Simulation summary

| crystal | space group | case | expt. | method | remark | highest-frequency Γ mode without LO–TO splitting [cm-1] |
|---|---|---|---|---|---|---|
| W2IrNi | Pmm2, orthorhombic | - | - | HSE06 | without LO-TO splitting | 229 |
| NaTl2AlF6 | Fm-3m, cubic | - | - | PBEsol | without LO-TO splitting | 550 |
| WTa2V3C3 | P3m1, trigonal | - | - | PET-OMat-S (machine-learned potential) | without LO-TO splitting | 651 |
| InAlAsSb | P-4m2, tetragonal | - | - | r2SCAN | without LO-TO splitting | 344 |
| MgPo | F-43m, cubic | - | - | SOGGA11 | without LO-TO splitting | 211 |
| Hg4Cd3Se2Te5 | R3m, rhombohedral | - | - | r2SCAN | without LO-TO splitting | 178 |
| HgZn3S4 | P-43m, cubic | - | - | LDA | without LO-TO splitting | 326 |
| Al2SbAs | P4/mmm | +1.2% uniaxial strain along [110] | - | PET-OMat-S (machine-learned potential) | without LO-TO splitting | 262 |
| NiAs-type IrSb | - | [1-100] axis strained by +3.6%, remaining dimensions unchanged | - | r2SCAN | without LO-TO splitting | 172 |
| Ti2SnN | R-3m, rhombohedral | - | - | HISS | without LO-TO splitting | 602 |
| MgCd3SeSTe2 | Pm | - | - | r2SCAN | without LO-TO splitting | 303 |
| Ba2AlAsO6 | Fm-3m, cubic | - | - | r2SCAN | without LO-TO splitting | 670 |
| Rb5AuI4 | I4/mmm, tetragonal | with the lattice vectors of Cs5AuI4 | - | r2SCAN | without LO-TO splitting | 75 |
| rhombohedral Ni3C | - | - | - | PBEsol | without LO-TO splitting | 705 |
| Al2NP | Cm, monoclinic | - | - | PET-OMAD-S (machine-learned potential) | without LO-TO splitting | 634 |
| Cd4SSeTe2 | R3m | - | - | Stillinger-Weber (force field) | without LO-TO splitting | 343 |
| NiAs-type MgSe | P63/mmc, hexagonal | - | - | PBEsol | without LO-TO splitting | 370 |
| kawazulite (Bi2Te2Se) | - | uniaxially strained by +3% along [1-100] | Bi2Te2Se (R-3m): highest zone-centre phonon = 155 cm⁻¹ (at 10 K, by Raman scattering, on a single crystal) | LDA | without LO-TO splitting | 148 |
| CsMg2Cd2Bi3 | P4mm, tetragonal | - | - | r2SCAN | without LO-TO splitting | 238 |
| K4SSe | R-3m | - | - | r2SCAN | without LO-TO splitting | 179 |
| A15 V3Si | - | [110] axis strained by -3%, remaining dimensions unchanged | - | PBEsol | without LO-TO splitting | 388 |
| Ni7Au | Fm-3m | - | - | EAM (force field) | without LO-TO splitting | 290 |
| RbSr2Ca3 | P4/mmm, tetragonal | - | - | PET-MAD-S 1.6 (machine-learned potential) | without LO-TO splitting | 135 |
| GaAlN2 | P2/m, monoclinic | - | - | PBEsol | without LO-TO splitting | 720 |